Calculated properties

Task: estimate the DFT (PBEsol) result for HfWTi3C5 (space group R3m, rhombohedral) (+3% uniaxial strain along [0001]).
Answer: cell length a 3.066 Å, c lattice constant 39.00 Å, mass density 8.881 g/cc, mean nearest-neighbour distance 2.182 Å, min. C–1NN distance 2.167 Å and longest C–X distance (X = first-shell neighbor) 2.288 Å

Task: estimate the DFT (PBEsol) result for CaZn2P2 (space group P-3m1) (+1% biaxial strain in the (0001) plane).
Answer: cell length a 4.026 Å, c lattice constant 6.695 Å, mass density 4.112 g/cc, mean nearest-neighbour distance 2.524 Å, min. Ca–1NN distance 2.910 Å and longest Ca–X distance (X = first-shell neighbor) 2.910 Å
Experimentally, unstrained CaZn2P2 (CaAl2Si2 type, P-3m1) has a = 4.038, c = 6.836 Å (X-ray diffraction).

Q: What does DFT (PBE) give for V4NiSn (space group P4/mcc)?
A: The cell length a is 5.886 Å and the c lattice constant is 5.184 Å.

Task: estimate the DFT (PBE) result for In2WO6 (space group P42/mnm) (+2% biaxial strain in the (001) plane).
Answer: cell length a 4.975 Å, c lattice constant 9.528 Å, mass density 7.176 g/cc, mean nearest-neighbour distance 1.999 Å, min. W–1NN distance 1.931 Å and longest W–X distance (X = first-shell neighbor) 1.978 Å

Q: What does DFT (PBE) give for HfZrO4 (space group I41/amd)?
A: The cell length a is 5.100 Å, the c lattice constant is 10.20 Å, the mass density is 8.355 g/cc and the mean nearest-neighbour distance is 2.205 Å.

Task: estimate the DFT (PBE) result for PrCo6GaSi5 (space group P6mm, hexagonal).
Answer: cell length a 5.033 Å and c lattice constant 7.694 Å

Q: What does DFT (PBEsol) give for B2 AuZn?
A: The cell length a is 3.124 Å, the mass density is 14.29 g/cc, the mean nearest-neighbour distance is 2.706 Å, the min. Zn–1NN distance is 2.706 Å and the longest Zn–X distance (X = first-shell neighbor) is 2.706 Å.
Measurements on AuZn (Pm-3m) find a = 3.152 Å (CsCl type (B2)).

Q: What does PBE+D3(BJ) give for NbWMo2S8 (space group P3m1, trigonal) (+1.5% uniaxial strain along [1-100])?
A: The cell length a is 3.220 Å, the c lattice constant is 23.97 Å, the mass density is 5.649 g/cc, the mean nearest-neighbour distance is 2.417 Å, the min. Nb–1NN distance is 2.441 Å and the longest Nb–X distance (X = first-shell neighbor) is 2.452 Å.

Task: estimate the rev-vdW-DF2 result for SnReS4 (space group P3m1, trigonal).
Answer: cell length a 3.525 Å, c lattice constant 11.45 Å, mass density 5.837 g/cc and mean nearest-neighbour distance 2.491 Å

Q: What does PBE+U give for Cu2ZnCrO4 (space group C2221)?
A: The cell length a is 8.068 Å, the lattice constant b is 8.580 Å and the c lattice constant is 6.439 Å.

Q: What does DFT (PBE) give for Nd2Cr2RuGe5 (space group Ibam, orthorhombic)?
A: The cell length a is 9.961 Å, the lattice constant b is 12.58 Å and the c lattice constant is 5.929 Å.

Task: estimate the DFT (PBEsol) result for MnPt2CoB2 (space group Cm).
Answer: cell length a 7.501 Å, lattice constant b 4.513 Å, c lattice constant 5.299 Å, mass density 13.68 g/cc, mean nearest-neighbour distance 2.106 Å and lattice parameter β (conventional cell) 134.6 degrees

Q: What does rev-vdW-DF2 give for hexagonal Ge2Sb2Te5 (space group P-3m1, trigonal) (+2% uniaxial strain along [1-100])?
A: The cell length a is 4.338 Å, the c lattice constant is 16.98 Å, the mass density is 6.235 g/cc, the mean nearest-neighbour distance is 3.005 Å, the min. Ge–1NN distance is 2.990 Å and the longest Ge–X distance (X = first-shell neighbor) is 3.029 Å.
Measurements on unstrained Ge2Sb2Te5 (hexagonal, P-3m1) find a = 4.216, c = 17.174 Å. Measurements on unstrained Ge2Sb2Te5 (trigonal, P-3m1) find a density of 6.441 g/cm³ (X-ray density).

Q: What does DFT (PBEsol) give for Cr2AlB2 (space group Cmmm) (-0.5% biaxial strain in the (100) plane)?
A: The cell length a is 2.909 Å, the lattice constant b is 10.92 Å, the c lattice constant is 2.887 Å, the mass density is 5.526 g/cc, the mean nearest-neighbour distance is 2.006 Å and the min. Cr–1NN distance is 2.143 Å.
In the lab, Cr2AlB2 (Cmmm) shows a = 2.939, b = 11.06, c = 2.971 Å (powder X-ray diffraction, on the paper's own axes).

Task: estimate the PBE+U result for Na6CoSi2O8 (space group P-1).
Answer: cell length a 5.744 Å, lattice constant b 6.016 Å and c lattice constant 7.112 Å

Q: What does DFT (PBEsol) give for ordered Ta0.5Nb0.5Ir (space group P4/mmm, tetragonal) (+1.6% biaxial strain in the (001) plane)?
A: The cell length a is 2.893 Å, the c lattice constant is 7.595 Å, the mass density is 17.20 g/cc, the mean nearest-neighbour distance is 2.786 Å, the min. Ta–1NN distance is 2.781 Å and the longest Ta–X distance (X = first-shell neighbor) is 2.893 Å.

Task: estimate the PBE+U result for K4Na2Ni2O5 (space group P42/mnm, tetragonal).
Answer: cell length a 6.590 Å and c lattice constant 10.83 Å

Task: estimate the DFT (LDA) result for TiMoN2 (space group P63/mmc, hexagonal) (-1% biaxial strain in the (0001) plane).
Answer: cell length a 2.789 Å, c lattice constant 11.04 Å, mass density 7.670 g/cc, mean nearest-neighbour distance 2.115 Å, min. Ti–1NN distance 2.132 Å and longest Ti–X distance (X = first-shell neighbor) 2.132 Å

Task: estimate the DFT (PBE) result for Cu2Mn2AsSb (space group P21/m, monoclinic) (-3% uniaxial strain along [100]).
Answer: cell length a 6.212 Å, lattice constant b 3.943 Å, c lattice constant 7.835 Å, mass density 7.505 g/cc, mean nearest-neighbour distance 2.540 Å and min. Sb–1NN distance 2.649 Å

Task: estimate the PBE+U result for CoCrSbO6 (space group P42nm, tetragonal).
Answer: cell length a 4.572 Å and c lattice constant 9.215 Å

Task: estimate the PBE+U result for NaHg2NiF7 (space group Imma, orthorhombic).
Answer: cell length a 7.520 Å, lattice constant b 7.744 Å and c lattice constant 11.32 Å

Task: estimate the DFT (PBEsol) result for NiCo2S4 (space group Fd-3m).
Answer: cell length a 9.197 Å, mass density 5.205 g/cc and mean nearest-neighbour distance 2.160 Å
Measurements on NiCo2S4 (Fd-3m) find a = 9.387 Å (X-ray powder diffraction).

Task: estimate the DFT (PBEsol) result for HfTa3O8 (space group R-3, rhombohedral).
Answer: cell length a 7.275 Å, c lattice constant 8.475 Å, mass density 10.89 g/cc, mean nearest-neighbour distance 2.039 Å, min. Ta–1NN distance 2.018 Å and longest Ta–X distance (X = first-shell neighbor) 2.100 Å

Task: estimate the DFT (PBE) result for AuCu2AsSe3S (space group Cm, monoclinic) (+3% uniaxial strain along [001]).
Answer: cell length a 8.047 Å, lattice constant b 7.921 Å, c lattice constant 5.740 Å, mass density 6.063 g/cc, mean nearest-neighbour distance 2.373 Å and min. S–1NN distance 2.270 Å

Q: What does DFT (PBE) give for SmCo2Si (space group Pnma, orthorhombic)?
A: The cell length a is 7.126 Å, the lattice constant b is 6.305 Å and the c lattice constant is 5.541 Å.

Task: estimate the DFT (PBE) result for EuMnO2 (space group R-3m, rhombohedral) (remark: not the ground state).
Answer: cell length a 3.422 Å, c lattice constant 16.06 Å, mass density 7.309 g/cc and mean nearest-neighbour distance 2.351 Å

Task: estimate the DFT (r2SCAN) result for Ba2ZrTiO6 (space group P4/mmm) (+1% biaxial strain in the (110) plane).
Answer: cell length a 5.796 Å, c lattice constant 4.168 Å, mass density 6.046 g/cc, mean nearest-neighbour distance 2.195 Å, min. Ti–1NN distance 1.965 Å and longest Ti–X distance (X = first-shell neighbor) 2.084 Å

Q: What does DFT (PBEsol) give for NaCoF4 (space group Cmmm, orthorhombic)?
A: The cell length a is 6.891 Å, the lattice constant b is 7.127 Å, the c lattice constant is 3.127 Å, the mass density is 3.415 g/cc, the mean nearest-neighbour distance is 1.958 Å and the min. F–1NN distance is 1.827 Å.

Task: estimate the DFT (PBE) result for HfTiGe2 (space group Cmmm).
Answer: cell length a 3.841 Å, lattice constant b 4.862 Å, c lattice constant 7.567 Å, mass density 8.734 g/cc, mean nearest-neighbour distance 2.665 Å and min. Hf–1NN distance 2.760 Å

Q: What does DFT (PBE) give for W2Mo (space group Fmmm) (-1.5% uniaxial strain along [100])?
A: The cell length a is 3.129 Å, the lattice constant b is 4.525 Å, the c lattice constant is 13.51 Å, the mass density is 16.10 g/cc, the mean nearest-neighbour distance is 2.738 Å and the min. W–1NN distance is 2.738 Å.

Q: What does DFT (PBEsol) give for LiAgCO3 (space group P21, monoclinic) (P21 order with 67% unlike pairs)?
A: The cell length a is 3.138 Å, the lattice constant b is 9.042 Å, the c lattice constant is 4.846 Å, the mass density is 4.290 g/cc and the mean nearest-neighbour distance is 1.537 Å.

Task: estimate the DFT (PBEsol) result for Pb3ZrPtO7 (space group I4mm).
Answer: cell length a 4.029 Å, c lattice constant 21.26 Å, mass density 9.811 g/cc and mean nearest-neighbour distance 2.135 Å